According to DFT-r2SCAN, Ba3PSb in Pmmn has a median of the optical transition energies of 3.224 eV.

According to DFT-PBEsol, Nb1 P1 S2 Sr1 in P4/mmm, No. 123 has a volume per atom of 22.2 Å^3/atom.

According to RPA@PBEsol, Co1 Fe2 Mo1 in P4/mmm, No. 123 (remark: doubtful: it includes the strain energy of another functional's geometry) has an E$_{form}$ of 0.13 eV/atom.

At the r²SCAN+D3(BJ) level, O in I4/mmm (at 2 GPa) (remark: doubtful) shows a length of lattice vector c of 7.239 Å, an average nearest-neighbour interatomic distance of 1.219 Å, a min. O–1NN distance of 1.219 Å, a maximum distance from O to its first-shell neighbors of 1.219 Å and a (V − V$_0$)/V$_0$ of -5.135 %.

According to RPA@PBEsol, B6 Cr1 Nb4 in Cmmm, No. 65 (remark: doubtful: it includes the strain energy of another functional's geometry) has an E$_{form}$ of -0.67 eV/atom.

At the DFT-PBEsol level, Cu2GeSe3 in Cc (+1% uniaxial strain along [100]) shows a maximum distance from Se to its first-shell neighbors of 2.506 Å and a mean lateral strain ε$_{lat}$ of -0.301 %.

According to DFT-r2SCAN, Ca1 O8 Sr1 Y4 in F-43m, No. 216 has a bulk modulus of 119 GPa.

According to DFT-PBEsol, As2 Mg1 Sn2 in Cmc2$_1$, No. 36 has a volume per atom of 24.2 Å^3/atom.

At the DFT-HSE06 level, Mg1 Se2 Te4 Zn5 in P3m1, No. 156 (uniaxial strain ε = +2.25% along [1-100]) shows a mean lateral strain ε$_{lat}$ of -0.625 %.

According to rVV10, C3H8ClNO4 in P21/c (at 2 GPa) (remark: doubtful) has an orientationally averaged effective hole mass (harmonic average) of 4.334 mₑ.

According to DFT-r2SCAN, B2 CuTi in Pm-3m has a magnetization M of 0.47 μB/atom.

According to HSE06+D3, C$_{10}$H$_{18}$ in P2$_1$/c, No. 14 (under an applied pressure of 0.5 GPa) has a lattice parameter a of 5.120 Å, a unit-cell parameter b of 10.21 Å, a length of lattice vector c of 9.087 Å, a mass density of 1.155 g/cc, an average nearest-neighbour interatomic distance of 1.095 Å and a min. H–1NN distance of 1.091 Å. In experiments on C10H18 (P21/c), a = 5.264 Å (100 K, synchrotron powder X-ray diffraction, on the paper's own axes).

At the DFT-r2SCAN level, P1 S1 U1 in I4/mmm, No. 139 shows a calculated VBM–CBM gap of 0.00 eV. Measurements on P1 S1 U1 (P4/nmm) find a band gap of 0 eV (a metal, no gap).

At the DFT-PBEsol level, Co1 Cu4 Ni5 in P4/mmm, No. 123 (ε = -2.4% along [100], all other strain components zero) shows a maximum atom-resolved spin moment of 1.629 μB and an axial stress under uniaxial loading (tensile positive) of -9.328 GPa.

At the PET-OMat-S (machine-learned potential) level, Hf1 Ir3 Ta2 Zn6 in Cmm2, No. 35 shows a bulk modulus of 133 GPa.

At the DFT-PBEsol level, Ge4 La1 Ni2 Y1 in Amm2, No. 38 (+1.5% (001) biaxial strain) shows a volume per atom of 18.3 Å^3/atom.

According to DFT-r2SCAN, antifluorite K2ReCl6 in Fm-3m (remark: not the ground state) has an energy at which optical absorption first reaches 10 per micrometre of 3.442 eV, a reflectance at 589 nm of 10.97 %, a n(589 nm) of 1.991, a k at 589 nm of 0.000, a n(193 nm) of 1.730 and a k at 193 nm of 0.513.

At the DFT-r2SCAN level, 8H-carborundum in P6$_3$mc, No. 186 (+5.4% shear, axes [11-20] and [1-100]) shows a calculated lowest direct bandgap of 3.076 eV. Experimentally, unstrained SiC (3C, F-43m) has a smallest direct gap of 6.0 eV (298 K).

At the WC level, hafnium metal in R-3m, No. 166 shows an average DOS within approximately ±0.2 eV of the Fermi level of 1.058 states/eV per atom and a mean carrier speed at the Fermi energy of 3.629 10⁵ m/s.

At the SevenNet-l3i5 (machine-learned potential) level, B2 Ca1 Fe2 in I4/mmm, No. 139 shows an E$_{form}$ of -0.27 eV/atom.

According to BEEF-vdW, C2 Ga1 Pb1 Sc4 in P-6m2, No. 187 has an average DOS within approximately ±0.2 eV of the Fermi level of 0.330 states/eV per atom.

At the rigid-ion Morse (force field) level, Ba1 O6 Sr1 Zn4 in C2/m, No. 12 (remark: doubtful: it relaxed to a cell whose proportions differ from the given one's by over 8%; without LO-TO splitting) shows a highest phonon wavenumber at q = 0 (without LO–TO splitting) of 651 cm-1.

According to DFT-PBEsol, Chevrel-phase Mo$_3$S$_4$ (ε = -2.25% along [1-100], all other strain components zero) has an E$_{strained}$ − E$_{unstrained}$ of 4.108 meV atom⁻¹ and an axial stress under uniaxial loading (tensile positive) of -2.917 GPa.

At the DFT-PBEsol level, dieuropium trioxide in P-3m1, No. 164 (same cell size and shape as Lu$_2$O$_3$) shows an average nearest-neighbour interatomic distance of 2.227 Å and a mean bond length between the Eu site and its 7 nearest neighbours of 2.316 Å.